Computed values

formula, symmetry, system, method, calculated band gap [eV], experiment
MgMn3Te4, I-42m, -, r²SCAN+rVV10, 1.56, -
VNBr2, Pmmn, -, r²SCAN+rVV10, 1.86, -
BaSi(BO3)2, R-3, -, DFT-HSE06, 6.67, -
Cs2TlBF6, Fm-3m, -, DFT-HSE06, 6.50, -
Pb2GaCl7, Pmn2_1, -, DFT-HSE06, 4.82, -
Au3TeBr, R3m, -, DFT-HSE06, 2.27, -
calcite CaCO3, R-3c, -, an optimally tuned hybrid, 9.27, -
Cs4Fe2O3S2, P-3m1, -, r²SCAN+rVV10, 2.49, -
CsYHgSe3, Cmcm, start: HSE06, GW (G0W0@HSE06), 2.99, "band gap = 2.54 eV (orthorhombic, single crystal, (001) face, measured on (001) crystal face)"
MgMo2O4, Fd-3m, -, r²SCAN+U+rVV10, 3.16, -
Li2SrNb2O7, I4/mmm, -, DFT-HSE06, 2.98, -
TlAcF6, P2_1/m, -, DFT-PBEsol, 2.59, -
Bi2MnTe4, R-3m, -, DFT-HSE06, 1.14, "band gap = 0.17 eV (single crystal, 30 K, infrared interband onset)"
LuSeBr, Pmmn, -, DFT-HSE06, 3.12, -
Ru3O5F, Pmn21, -, DFT-PBE, 0.00, -
ordered CsI0.75Cl0.25, P4/mmm, -, r²SCAN+rVV10, 4.34, -